* NbTaW2C4 in #47: DFT (PBEsol) lowest optical phonon at the zone centre (negative if imaginary) 63.91 cm⁻¹
* ZrAl2 (zirconium dialuminide) in #191, -3% uniaxial strain along [1-100]: r2SCAN meta-GGA lowest optical phonon at the zone centre (negative if imaginary) 150.6 cm⁻¹
* Pd2PtSc in #123, at 15 GPa: HISS volume 14.6 Å³/atom
* K2BaSrI6 in R3: LAK (remark: doubtful: it includes the strain energy of another functional's geometry) energy of formation -2.00 eV/atom
* W (tungsten): DFT (PBEsol) calculated band gap 0.00 eV; vs measured: band gap 0 eV (a metal, no gap)
* ordered ZrS1.5Te0.5 in #156: r²SCAN+rVV10 density of states within about 0.2 eV of the Fermi level 0.210 states/eV per atom
* AgY3 in #123: MS-B86bl volume 29.1 Å³/atom
* InAg2Bi in Pmmn: SevenNet-0 (machine-learned potential) (remark: doubtful: it relaxed to a cell whose proportions differ from the given one's by over 8%) energy of formation 0.03 eV/atom
* ordered Mg0.6Zn0.2Cd0.2 in #8: rMS-RPBEl density of states within about 0.4 eV of the Fermi level 0.338 states/eV per atom
* La2CdSi2 in Immm: vdW-DF-cx volume 24.1 Å³/atom
* V2CaBa2O8 in #166: DFT (PBEsol) lowest optical phonon at the zone centre (negative if imaginary) -71.67 cm⁻¹, mean electronic relative permittivity 4.057, long-wavelength refractive index (mean over directions) 2.014, birefringence (extraordinary less ordinary index) 0.034
* Ca5VO6 in C2/m, +2% uniaxial strain along [010]: MACE-MPA-0 (machine-learned potential) (remark: not the ground state; without LO-TO splitting) top optical phonon 430 cm-1